Simulation summary

Crystal  Space group  Functional  Remark  Result  expt.
C15 Co$_2$Ta  Fd-3m  DFT-HSE06  -  volume 13.6 Å3/atom  volume = 12.59 Å³/atom (diffraction)
C15 HfV2  Fd-3m  r²SCAN0  in its own antiferromagnetic order  magnetic moment per atom 0.00 μ_B/atom  -